DFT results

When tetragonal SrZnH₄ (I4₁/a) is calculated with DFT-r2SCAN, the volume is 12.4 Å³/atom.

We ran DFT-r2SCAN on CaLu3Pd4 (Im-3m) and found that its volume-normalized absorption cross-section of a small spherical particle in water, averaged over λ = 700–1350 nm is 4.5 μm² per μm³ and its volume-normalized absorption cross-section of a small spherical particle in water, averaged over λ = 400–700 nm is 40.0 μm² per μm³.

When trigonal PdBrF (P3m1) is calculated with evGW0 from PBE, the lowest direct quasiparticle bandgap at the evGW₀ level is 2.46 eV.

We ran DFT-r2SCAN on orthorhombic BaYAgS₃ (Cmcm) and found that its crystallographic density D_x is 4.87 g/cm3 and its energy of cohesion is 4.89 eV atom⁻¹.

We ran r2SCAN+rVV10 on hexagonal KNbSe₂ (P6₃/mmc) and found that its calculated Kane energy parameter of the lowest vertical band-to-band transition is 2.37 eV and its calculated absorption onset offset E_onset − E_g is 0.37 eV.

We ran DFT-PBEsol on rhombohedral Sn₄As₃ (R-3m) and found that its electrical resistivity at 300 K is 17.2 uOhm cm. In experiments on Sn4As3 (R-3m), the resistivity is 34 μΩ cm (single crystal, in the basal plane, 300 K, four-probe).

When Ir2ZnGe3 (Pn-3m) is calculated with DFT-r2SCAN, the ΔE_f is -0.20 eV atom⁻¹.

We ran r2SCAN+rVV10 on double perovskite LiBa₂ReO₆ (Fm-3m) and found that its ΔE_f is -2.65 eV atom⁻¹.

When orthorhombic NaCdAs (Pnma) is calculated with DFT-HSE06, the volume is 22.9 Å³/atom. When it is measured, the volume is 22.71 Å³/atom (diffraction).

When tetragonal Li₄Zn₃Ga (P-4m2) is calculated with DFT-r2SCAN, the width of the transparency window above the lowest plasmon is 0.00 eV, the energy width of the hyperbolic regime is 0.00 eV, the chroma C* is 62, the L* colour parameter is 92, the colour coordinate a* is -13 and the CIELAB b* is 60.

When rhombohedral Co₃RhGe₄ (R3) is calculated with DFT-r2SCAN, the crystallographic density D_x is 9.32 g/cm3, the energy relative to competing phases is 105 meV per atom, the energy of cohesion is 4.51 eV atom⁻¹ and the electronic density of states at the Fermi level N(E_F) is 0.22 per eV per atom.

When tetragonal LiPdCuAu (P4/nmm) is calculated with DFT-r2SCAN, the ΔE_f is -0.31 eV atom⁻¹.

When rhombohedral MgCdO₂ (R-3m) is calculated with DFT-r2SCAN, the maximum eigenvalue of the hole effective-mass tensor is 2.103 m₀ and the separation ΔE between the top valence band and the next lower band at the hole band edge is 1.23 eV.

When orthorhombic LaGe₅ (Immm) is calculated with DFT-PBEsol, the logarithmically averaged phonon energy ħω_log is 12.3 meV, the λ_L (clean limit) is 42 nm, the clean-limit coherence length is 103 nm, the superconducting gap anisotropy on the Fermi surface is 30 % and the product λ⟨ω²⟩ of EPC constant and mean square phonon frequency is 174 meV².

When tetragonal TbVO₄ (terbium vanadate) (I4₁/amd) is calculated with DFT-r2SCAN (remark: 4f levels left out), the calculated band-gap energy is 3.35 eV.

We ran r2SCAN+rVV10 on orthorhombic BiSeI (bismuth selenoiodide) (Pnma) (remark: without LO-TO splitting) and found that its highest Γ-point phonon frequency is 178 1/cm. When BiSeI (Pnma) is measured, the highest zone-centre phonon is 181 cm⁻¹ (film, Raman).

We ran DFT-r2SCAN on tetragonal LuRh₂As₂ (I4/mmm) and found that its volume is 17.1 Å³/atom.

We ran DFT-HSE06 on orthorhombic RuPo₂ (Pnnm) and found that its calculated band-gap energy is 0.21 eV.

When orthorhombic Sc₂Te₃ (scandium(III) telluride) (Immm) is calculated with DFT-HSE06, the calculated band-gap energy is 0.58 eV.

We ran DFT-r2SCAN on Pa3Co4Ni2Ga5 (Immm) and found that its crystallographic density D_x is 10.89 g/cm3, its energy of cohesion is 4.70 eV atom⁻¹ and its electronic density of states at the Fermi level N(E_F) is 0.725 per eV per atom.

We ran DFT-HSE06 on hexagonal NaLiS₂ (P6₃/mmc) and found that its calculated min. direct gap is 1.99 eV.

When orthorhombic Ba₂ZnSe₃ (Pnma) is calculated with r2SCAN+rVV10, the binding energy of the lowest excitonic state corrected for screening by lattice polarisation is 0.0610 eV, the radius a_X of the lowest-lying exciton (lattice polarisation included) is 11.4 Å, the phonon energy ħω below which 90% of the lattice screening arises is 28 meV, the relative decrease in lowest-exciton binding energy from ionic screening is 51 % and the ratio of direct exciton binding energy to highest polar phonon energy is 2.17.

When rhombohedral CsBiSe₂ (R-3m) is calculated with a fit to the RPA's screening (on r2SCAN's bands), the inverse screening length is 1.15 Å⁻¹.

We ran DFT-r2SCAN on cubic Cu₂BeZn (Fm-3m) and found that its volume is 11.1 Å³/atom.